Ba4SbAs3O14 (space group C2/m) / r2SCAN+D3(BJ) (remark: doubtful: it includes the strain energy of another functional's geometry) / ΔE_mix vs. Imma Ba2Sb2O7 and Imma Ba2As2O7 -15.74 meV/atom
Ba2PtSe (space group P4/mmm) / PBEsol / formation enthalpy -1.2 eV/atom
Ti5Ga (space group Cmmm), under uniaxial strain of +3% in the [001] direction / WC / electronic density of states near the Fermi level (within about 0.2 eV) 1.344 states/eV per atom
C3IN (space group P2_1/m), pressure: 6 GPa / HSE06+BSE / binding energy of the lowest zero-momentum exciton 0.775 eV / real part of the complex refractive index at 589 nm with excitonic effects 2.534
NiCu (space group I4_1/amd), using the AuCu cell parameters / HSE06 / net magnetization 0.5 μB/atom
SnCl3 (space group C2/m), at 8 GPa / HSE06+D3 (remark: doubtful: the cells may differ in a second way, such as a distortion that only some of them made, so their differences needn't come from the stated change) / computed energy gap 3.0 eV
Na2LaBiS4 (space group P2/m), under uniaxial strain of +0.5% in the [100] direction / r2SCAN / computed smallest direct gap 2.514 eV
Hf3Mg2 (space group R-3m) / PBEsol / formation enthalpy 0.2 eV/atom
AgO (space group P4_2/mmc) / HSE06 / computed energy gap 0.0 eV [experiment: AgO (P21/c): band gap 1.1 eV (upper end of a quoted experimental range)]
LaNi2PC (space group Cmcm) / r2SCAN (remark: without LO-TO splitting) / maximum zone-center phonon frequency (no LO-TO splitting) 655 1/cm
CaC2N2Se2 (space group C2/c), under uniaxial strain of +2.4% in the [010] direction / r2SCAN+D3(BJ) / average volume per atom 19 Å³ per atom
LaCu2Ga3 (space group P6/mmm), ε_biax = +0.8% in the (10-10) plane / PBEsol (remark: without LO-TO splitting) / maximum zone-center phonon frequency (no LO-TO splitting) 249 1/cm
SbI3Br2Cl6 (space group P-1), pressure: 6 GPa / rVV10 / average volume per atom 26 Å³ per atom
La2Au3Ag (space group Pmm2) / vdW-DF-C09 / electronic density of states near the Fermi level (within about 0.2 eV) 0.769 states/eV per atom
NaBaAgVSe4 (space group I-4) / HISS / net magnetization 0.1 μB/atom
MoAs2 (space group Cmc2_1) / MS0 / electronic density of states near the Fermi level (within about 0.2 eV) 0.160 states/eV per atom
B6P2AsSb3 (space group P3m1) / PET-OMat-S (machine-learned potential) / average volume per atom 15 Å³ per atom
CoSi2 (space group I4/mcm) / PBEsol+DMFT / largest local d moment surviving at long times in the paramagnet 0.061 Bohr magnetons / largest instantaneous d-shell magnetic moment 1.320 Bohr magnetons / quasiparticle mass enhancement 1.155
RbAlSbH (space group P3m1) / HSEsol / computed energy gap 2.3 eV
Ti3Pd5 (space group P4/mmm), +3% biaxial strain in (001), no Poisson relaxation / HSE06 / computed energy gap 0.0 eV
V2Ni2PtPd (space group Pmm2) / r2SCAN / electronic density of states near the Fermi level (within about 0.2 eV) 0.803 states/eV per atom
Mg2Cd3ZnO6 (space group C2) / r2SCAN / lowest zone-centre optic mode frequency (negative when imaginary) 52.30 1/cm
Rb3AuBr2 (space group Immm), using the Rb3AuI2 cell parameters / HSE06 / mean nearest-neighbor separation 3.633 Å / Br-site bond length averaged over the 6 nearest neighbours 3.659 Å
Ba2Cu2ZnO2Se2 (space group I4/mmm) / PBEsol / computed energy gap 0.3 eV [experiment: band gap 2.22 eV (powder, diffuse reflectance)]
Ti3WN2 (space group Imm2) / r2SCAN (remark: doubtful: the average over energy may be far from the value at the Fermi level itself, and can even change the other way) / electronic density of states near the Fermi level (within about 0.2 eV) 0.629 states/eV per atom
CaO (space group P6_3mc) / rVV10 / computed smallest direct gap 2.932 eV [experiment: CaO (NaCl structure, Fm-3m): smallest direct gap 6.88 eV (2 K, at X)]
Mg2ZrSO3 (space group Cm) / r2SCAN / CBM effective mass 0.65 m0
TaMo4W (space group Amm2) / r2SCAN+SOC / computed energy gap 0.0 eV
NaScH4 (space group Cmcm) / GAM (remark: doubtful) / harmonic mean of the directional hole effective masses 1.926 m0
Zr3AuZn2 (space group P4mm) / PBEsol+SOC / electronic density of states near the Fermi level (within about 0.2 eV) 0.492 states/eV per atom
KHS (space group P2_1/m) / r2SCAN+D3(BJ) (remark: without LO-TO splitting) / maximum zone-center phonon frequency (no LO-TO splitting) 2653 1/cm
InGa2AlN2As2 (space group Pm), pressure: 6 GPa / HISS / average volume per atom 16 Å³ per atom